First-principles data

In the lab, Be3Al2Si6O18 (P6/mcc) shows a shear modulus of 79.2 GPa (beryl, 298 K, isotropic average), a Poisson's ratio of 0.306 (beryl, single crystal, 298 K, sample of density 2.724 g/cm3, Hill average from single-crystal elastic constants, ultrasonic pulse), a C11 of 297.1 GPa (beryl, single crystal, 298 K, sea-green natural crystal), a C12 of 128.9 GPa (hexagonal, single crystal, 298 K) and a C13 of 114.5 GPa (beryl, single crystal, 298 K). Calculations on Be3Al2Si6O18 beryl with PBE0 yield an isotropic shear modulus of 78.9 GPa, an isotropic Young's modulus of 207 GPa, an isotropic Poisson's ratio of 0.315, an elastic constant C11 of 313 GPa, an elastic constant C12 of 134 GPa and an elastic constant C13 of 124 GPa. With HSE06, we obtain for NaB3O5 (space group P2_1/c) a theoretical band gap of 7.03 eV. Experimentally, InF3 (R-3c) has a formation enthalpy of -1189 kJ/mol. With PBEsol, we obtain for InF3 (space group R-3c) an energy of formation of -2.50 eV per atom. Experiment gives Cr2SiO4 (Fddd) a = 5.701, b = 9.585, c = 11.165 Å (diffraction, on the paper's own axes). With BLYP, we obtain for Cr2SiO4 (space group Fddd) a lattice constant a of 5.811 Å, a lattice constant b of 10.403 Å and a lattice constant c of 11.014 Å. In experiments on Zn (P63/mmc), the longitudinal speed of sound is 4170 m/s, or 4.17 km/s (298 K, rolled), the transverse speed of sound is 2410 m/s (from measured elastic properties) and the Debye temperature is 327 K (compiled low-temperature limit). With OFR2, we obtain for hexagonal close-packed Zn a longitudinal speed of sound of 4.22 km/s, a transverse speed of sound of 2.36 km/s and a Debye temperature of 308 K. Calculations on Nb5Ge3 (space group I4/mcm) with PBEsol yield a volume of 16.3 Å³ per atom. In experiments on SrMgSnSe4 (Fdd2), a = 21.76, b = 21.858, c = 13.406 Å (293 K, diffraction, on the paper's own axes). Calculations on SrMgSnSe4 (space group Fdd2) with r²SCAN+D3 yield a lattice constant a of 21.774 Å, a lattice constant b of 21.894 Å and a lattice constant c of 13.413 Å. In experiments on KMgF3 (Pm-3m), the volume is 12.67 Å³/atom (diffraction). With rVV10, we obtain for cubic perovskite KMgF3 a volume of 12.9 Å³ per atom. When SbF3 (Ama2) is measured, a = 7.26, b = 7.46, c = 4.95 Å (single crystal, single-crystal diffraction, on the paper's own axes). Calculations on SbF3 (space group Ama2) with SCAN yield a lattice constant a of 7.207 Å, a lattice constant b of 7.352 Å and a lattice constant c of 4.817 Å. When IrAs3 (Im-3) is measured, the volume is 18.97 Å³/atom (diffraction). Calculations on IrAs3 (space group Im-3) with PBEsol, at 300 K with vibrations, on the crystal relaxed again in that yield a volume of 19.2 Å³ per atom. With LAK, we obtain for L10 PtHg an energy of formation of 0.25 eV per atom. When V2AlC (P63/mmc) is measured, the Debye temperature is 696 K (211 MAX phase, from elastic constants). Calculations on 211 MAX phase V2AlC with B3LYP yield a Debye temperature of 750 K. In the lab, Mg2Ge (Fm-3m) shows a band gap of 0.74 eV (extrapolated to 0 K). Calculations on cubic Mg2Ge with r²SCAN+rVV10 yield a theoretical band gap of 0.40 eV. Measurements on ThC2 (C2/c) find a volume of 14.69 Å³/atom (diffraction). Calculations on α-ThC2 with r²SCAN0 yield a volume of 15.6 Å³ per atom. Experimentally, CoS2 (Pa-3) has a volume of 14.16 Å³/atom (295 K, diffraction). With LDA, we obtain for pyrite CoS2 a volume of 12.7 Å³ per atom. In the lab, PbTe (Fm-3m) shows a highest zone-centre phonon of 31.69 cm⁻¹ (300 K, zone-centre TO phonon). With revTPSS, we obtain for rock-salt PbTe (remark: without LO-TO splitting) a top optical phonon of 44 cm⁻¹. In experiments on SrTiO3 (Pm-3m), the highest zone-centre phonon is 544 cm⁻¹ (cubic perovskite, single crystal, 300 K, infrared ellipsometry). Calculations on cubic SrTiO3 (space group Pm-3m) with optB88-vdW (remark: without LO-TO splitting) yield a top optical phonon of 527 cm⁻¹. Calculations on NbFeSb (space group F-43m) with PBE+U yield a net moment of 0.00 μB per atom. Calculations on Sm-211 (BaSm2CuO5) with revPBE (remark: in its own antiferromagnetic order; 4f moments left out) yield a net moment of 0.00 μB per atom. In the lab, InBr (Cmcm) shows an electronic permittivity of 6.5. Calculations on InBr (space group Cmcm) with RPBE (remark: it relaxed far from the starting structure) yield an electronic permittivity of 3.58. With BLYP, we obtain for vacancy-ordered double perovskite Rb2SnBr6 (space group Fm-3m) an energy of formation of -1.21 eV per atom. In the lab, FeS2 (Pa-3) shows a shear modulus of 125.8 GPa (pyrite, isotropic mean value for mineral), a Young's modulus of 286.8 GPa (pyrite, 298 K, average value), a Poisson's ratio of 0.15 (pyrite), a C11 of 361 GPa (cubic, single crystal) and a C12 of 31 GPa (single crystal, 300 K). With BLYP, we obtain for iron pyrite (FeS2) an isotropic shear modulus of 112 GPa, an isotropic Young's modulus of 259 GPa, an isotropic Poisson's ratio of 0.155, an elastic constant C11 of 318 GPa, an elastic constant C12 of 28.7 GPa and an elastic constant C13 of 28.7 GPa. Calculations on Na2CdGe2Se6 (space group Cc) with AM05 yield a lattice constant a of 7.754 Å, a lattice constant b of 13.310 Å, a lattice constant c of 12.225 Å and a cell angle β of 99.52 degrees. In the lab, Sr2CuO2Br2 (I4/mmm) shows a volume of 19.50 Å³/atom (diffraction). With revPBE, we obtain for Sr2CuO2Br2 (space group I4/mmm) (remark: it relaxed far from the starting structure) a volume of 27.3 Å³ per atom.